Within r2SCAN+rVV10, BAs [P-6m2] (remark: without LO-TO splitting) is found to have a highest-frequency Γ mode without LO–TO splitting of 849 cm⁻¹. When BAs (zinc blende, F-43m) is measured, the highest zone-centre phonon is 698 cm⁻¹ (single crystal, 294 K, Raman spectroscopy).
Au4Cu2Pd3Sn3 [P3m1] was studied in DFT-PBE, where its atomic volume equals 20.2 Å^3/atom.
Within rVV10, FeTaSe2Te2 [P-6m2] is found to have an electronic density of states near the Fermi level (within about 0.2 eV) of 0.625 states/eV per atom, a spin polarization near E_F of -6.76 % and a maximum spin magnetic moment on a single atom of 1.872 Bohr magnetons.
Within DFT-r2SCAN, Ti2CN [P4/mmm] (at 8 GPa) is found to have an electronic density of states near the Fermi level (within about 0.2 eV) of 0.285 states/eV per atom and an average Fermi velocity of 6.577 10⁵ m/s.
A 2D sheet of ordered W0.5Mo0.5STe was studied in DFT-PBEsol, where its directionally averaged hole effective mass (harmonic mean) equals 0.570 m_0.
Within DFT-PBEsol, Hg2SSe [P-4m2] (+0.5% uniaxial strain along [001]) is found to have an E_strained − E_unstrained of 0.045 meV per atom and a uniaxial stress (tension positive) of 0.117 GPa.
Within PET-OMAD-S (machine-learned potential), chalcopyrite ZnSiAs2 is found to have a G_H of 43.70 GPa, an E_Hill of 108.8 GPa, a C11 of 111.1 GPa, a C12 of 50.94 GPa, a C13 of 52.00 GPa and a C33 of 108.5 GPa.
CaPd2As2 [I4/mmm, no. 139] ((001) biaxial strain, ε = +3%) was studied in DFT-PBEsol, where its softest optical mode frequency at q = 0 (negative if unstable) equals -30.12 cm⁻¹.
InAlO3 [R3c, no. 161] was studied in SevenNet-0 (machine-learned potential), where its K_0 equals 161 GPa.
ZrMoN2 [P-3m1] (+3% biaxial strain in the (11-20) plane) was studied in DFT-PBEsol, where its electronic density of states near the Fermi level (within about 0.2 eV) equals 0.298 states/eV per atom, its E_strained − E_unstrained equals 37.44 meV per atom and its average in-plane stress (tensile positive) equals 17.91 GPa.
TaNb2P3 [Fdd2, no. 43] was studied in PET-OMAD-S (machine-learned potential), where its softest optical mode frequency at q = 0 (negative if unstable) equals 109.8 cm⁻¹.
PtNi3Ge2Si2 [Pm, no. 6] ((001) biaxial strain, ε_∥ = -1.5%, ε_⊥ = 0) was studied in DFT-PBE, where its electronic density of states near the Fermi level (within about 0.2 eV) equals 0.333 states/eV per atom, its E_strained − E_unstrained equals 7.123 meV per atom and its average in-plane stress (tensile positive) equals -5.625 GPa.
Ga2InBAs4 [Pm, no. 6] ((001) biaxial strain, ε = +1.2%) was studied in GFN1-xTB (tight binding), where its atomic volume equals 21.5 Å^3/atom.
PbSrZr2O6 [Fm-3m] was studied in SevenNet-0 (machine-learned potential), where its ΔH_f equals -2.82 eV per atom.
ordered Mg0.5Zn0.5O [P4/mmm, no. 123] was studied in PBE0@PBE, where its calculated lowest direct band-gap energy E_dir equals 5.601 eV. Measurements on Mg0.5Zn0.5O (alloy, P63mc) find a band gap of 4.5 eV (film).
HfSSe [P3m1, no. 156] was studied in PBE+D3(BJ), where its atomic volume equals 22.9 Å^3/atom.
Within GFN1-xTB (tight binding), InGa5P5As [P3m1, no. 156] is found to have an atomic volume of 23.1 Å^3/atom.
MoSTe [R3m, no. 160] (at p = 1 GPa) was studied in PBE+D2, where its electron effective mass equals 0.60 m_0.
Ag2SnBr6 [Fm-3m, no. 225] was studied in DFT-PBEsol, where its atomic volume equals 28.7 Å^3/atom.
CeRuPO [P4/nmm, no. 129] (at p = 5 GPa) was studied in DFT (LDA), where its atomic volume equals 14.7 Å^3/atom.
Within DFT-HSE06, YTaO4 [Cmmm, no. 65] is found to have a calculated band gap E_g of 4.26 eV. Measurements on YTaO4 (phase not stated) find an optical gap of 5.0 eV (luminescence excitation spectrum).
Within PBEsol+D3(BJ), a 2D sheet of PbP is found to have an EA of 4.71 eV.
A sheet of GeSe (+3% biaxial strain in its plane) was studied in DFT-PBE, where its IP equals 4.92 eV.
Th3Pb2 [P4/mbm, no. 127] was studied in DFT-PBEsol, where its C33 equals 108.8 GPa, its C44 equals 49.67 GPa, its VRH Poisson's ratio equals 0.293, its polycrystalline longitudinal sound velocity equals 3.297 km/s, its speed of sound (shear waves, polycrystal) equals 1.784 km/s and its Debye temperature from elastic constants equals 189.8 K.
layered hexagonal ScN was studied in DFT-PBEsol (remark: without LO-TO splitting), where its highest-frequency Γ mode without LO–TO splitting equals 503 cm⁻¹. Experimentally, ScN (Fm-3m) has a highest zone-centre phonon of 340.7 cm⁻¹ (film, spectroscopic ellipsometry).
Within RPBE, a sheet of TiSSe (+3% uniaxial strain in its plane, at right angles to a shortest lattice vector, other dimensions held) is found to have a vacuum work function of 5.34 eV.
Within DFT-PBEsol, CoNiSi4 [P4/mmm, no. 123] ((001) biaxial strain, ε = -1%) (remark: without LO-TO splitting) is found to have a highest-frequency Γ mode without LO–TO splitting of 422 cm⁻¹.
Na3Cl2Br [P-6m2, no. 187] ((0001) biaxial strain, ε = -1.5%) was studied in PW91, where its atomic volume equals 24.0 Å^3/atom.
Within DFT-r2SCAN, cubic SrF2 [Fm-3m] (+0.5% biaxial strain in the (110) plane) is found to have a static dielectric constant of 6.7. Experiment gives unstrained SrF2 (fluorite, Fm-3m) a static permittivity of 6.5 (298 K).
double perovskite Ba2InTaO6 was studied in MACE-MPA-0 (machine-learned potential), where its atomic volume equals 14.8 Å^3/atom.
Within DFT (LDA), TaNbO5 [Pmc21, no. 26] is found to have an atomic volume of 16.2 Å^3/atom.
Within DFT-PBE, Fe3TlTe3 [P63/m, no. 176] is found to have an a of 9.464 Å, a c of 4.249 Å, a D_calc of 7.606 g/cm³, an avg. NN distance r_NN of 2.713 Å, a distance from iron to the closest atom in its first coordination shell of 2.491 Å and a longest Fe–neighbour distance in the first coordination sphere of 2.688 Å. Measurements on it find a = 9.35, c = 4.223 Å (diffraction).